First-principles data

When a neutral arsenic-on-phosphorus antisite defect (next to 4 In) in Al₃As₅In₅P₃ in Pm (simulation box of 32 atoms) is calculated with r2SCAN, the calculated width of the largest electronic gap close to EF is 1.167 eV and the calculated energy of the lowest unoccupied state relative to the highest occupied state is 1.167 eV.

We ran LDA on Ti substituting for V (site 2 of 2) in YInV2O8 in I-4m2 (1 in 8) and found that its calculated width of the largest electronic gap close to EF is 2.416 eV and its calculated energy of the lowest unoccupied state relative to the highest occupied state is 0.000 eV.

We ran r²SCAN50 on cadmium substituting for zinc (site 2 of 3) in mercury zinc telluride (Hg₅Zn₃Te₈) in P1 (1 out of 6) and found that its calculated width of the largest electronic gap close to EF is 2.618 eV and its calculated energy of the lowest unoccupied state relative to the highest occupied state is 2.618 eV.

When chromium aluminum fluoride (CrAlF₆) in P3̄1c is calculated with GAM, the calculated width of the largest electronic gap close to EF is 1.807 eV and the calculated energy of the lowest unoccupied state relative to the highest occupied state is 1.807 eV.

When a neutral oxygen interstitial in cesium iron oxide (Cs₄FeO₃) in P1̄ (simulation box of 32 atoms) is calculated with evGW0@r²SCAN (remark: doubtful), the calculated width of the largest electronic gap close to EF is 1.568 eV.

When RbFeSe2 in C2/c is calculated with HLE16, the calculated width of the largest electronic gap close to EF is 0.881 eV and the calculated energy of the lowest unoccupied state relative to the highest occupied state is 0.881 eV.

When iodine substituting for selenium (site 4 of 4) in tungsten molybdenum selenide (WMoSe₄) in R3m (1 out of 16) is calculated with HSE06, the calculated width of the largest electronic gap close to EF is 0.934 eV and the calculated energy of the lowest unoccupied state relative to the highest occupied state is 0.000 eV. Experimentally, Mo0.5W0.5Se2 (monolayer, P63/mmc) has an optical gap of 1.65 eV (monolayer, 12 K, photoluminescence).

When phosphorus substituting for carbon (site 3 of 5) in C₅Si₄Ti in Cm (6.67% P doping) is calculated with TASK (remark: doubtful: the moment doesn't fit the electron count, so bands are partly filled on this k-mesh), the calculated width of the largest electronic gap close to EF is 1.785 eV and the calculated energy of the lowest unoccupied state relative to the highest occupied state is 0.000 eV.

When tin substituting for magnesium in rock-salt MgSe in Fm3̄m (1 out of 27) is calculated with HSE06, the calculated width of the largest electronic gap close to EF is 2.189 eV and the calculated energy of the lowest unoccupied state relative to the highest occupied state is 2.189 eV. Experiment gives undoped MgSe (zincblende, F-43m) a band gap of 4.0 eV.

We ran HSE06 on a neutral missing iron atom in barium iron fluoride (BaFe₂F₈) in C2 (simulation box of 33 atoms) and found that its calculated width of the largest electronic gap close to EF is 1.667 eV, its calculated energy of the lowest unoccupied state relative to the highest occupied state is 1.667 eV, its net μ_spin per cell is 2 μ_B and its largest local spin magnetic moment μ_spin is 4.176 μ_B.

When a neutral cadmium interstitial in cadmium mercury zinc selenide (CdHgZn₆Se₈) in P4̄2m (simulation box of 32 atoms) is calculated with PBEsol0 (remark: doubtful), the calculated width of the largest electronic gap close to EF is 0.823 eV.

We ran MS1 on Sc substituting for Ti in Ba2SnTiO6 in Fm-3m (1 in 4) and found that its calculated width of the largest electronic gap close to EF is 3.250 eV and its calculated energy of the lowest unoccupied state relative to the highest occupied state is 0.000 eV.